Computed values

TiBaTe3 (#156); HSE06; theoretical electronic band gap: 0.7 eV
orthorhombic dibismuth triselenide; HSE06; theoretical electronic band gap: 1.5 eV; vs experimental value: Bi2Se3 (rhombohedral, R-3m): band gap = 0.3 eV (single crystal)
silver metasilicate (#19), -0.75% biaxial strain in the (001) plane; HSE06; theoretical electronic band gap: 2.0 eV
AlNiCl6 (#12); r2SCAN+rVV10 (remark: doubtful: the gap is so narrow that the bands may be crossed or inverted); theoretical electronic band gap: 0.1 eV
C6H8N2 (#14), at 3 GPa; evGW0@r2SCAN; theoretical electronic band gap: 5.2 eV
AISe (#166), +2% uniaxial strain along [11-20], other dimensions held; PBEsol; theoretical electronic band gap: 0.0 eV; vs experimental value: unstrained AgInSe2 (chalcopyrite, I-42d): band gap = 1.24 eV (direct)
ZrIn2Cl6 (#162); TASK; theoretical electronic band gap: 2.9 eV
IrZrLiSi (#216); HSEsol; theoretical electronic band gap: 2.1 eV
Bi3Al2Ga (#156), on the lattice of GaAl2Sb3; HSE12; theoretical electronic band gap: 0.4 eV
GaI2 (Cm); optB88-vdW; theoretical electronic band gap: 1.9 eV
aluminium monoselenide (#186), on the lattice of GaSe; GW (G0W0 from r2SCAN); theoretical electronic band gap: 2.0 eV
C40 vanadium disilicide, +1% biaxial strain in the (11-20) plane; SCAN; theoretical electronic band gap: 0.0 eV; vs experimental value: unstrained VSi2 (P6222): band gap = 0 eV (a metal, no gap)
ZnCrTa2 (#123); WC; theoretical electronic band gap: 0.0 eV
TaSe2 (Fmm2), -2% biaxial strain in the (010) plane; HSE06+D3(BJ); theoretical electronic band gap: 0.0 eV; vs experimental value: unstrained TaSe2 (P63/mmc): band gap = 0 eV (a metal, no gap)
barium zirconium oxide (#140), +2.25% shear strain between [100] and [001]; evGW@r2SCAN; theoretical electronic band gap: 5.4 eV; vs experimental value: unstrained BaZrO3 (cubic perovskite, Pm-3m): band gap = 5.3 eV
molybdenum(IV) selenide (#12), at 2 GPa; rev-vdW-DF2; theoretical electronic band gap: 0.0 eV; vs experimental value: MoSe2 (P63/mmc) at ambient pressure: band gap = 1.1 eV (indirect)
Ga2ZnMgBa (#5); vdW-DF-cx; theoretical electronic band gap: 0.0 eV
copper(II) sulphide (#216); PBEsol; theoretical electronic band gap: 0.0 eV
AuSr2SbO6 (#12), on the lattice of Sr2AuBiO6; HSEsol; theoretical electronic band gap: 3.2 eV
Sr2MgI6 (C2/m); r2SCAN+D3(BJ); theoretical electronic band gap: 3.8 eV
BAl4AsSb4 (Imm2); B3LYP; theoretical electronic band gap: 1.0 eV
Ga3In3NP4As (#1), -1.5% biaxial strain in the (010) plane; HSE06; theoretical electronic band gap: 1.1 eV
H2HgF4 (C2/m); SCAN0; theoretical electronic band gap: 5.6 eV
FeLaBaO4 (#107); PBEsol; theoretical electronic band gap: 0.0 eV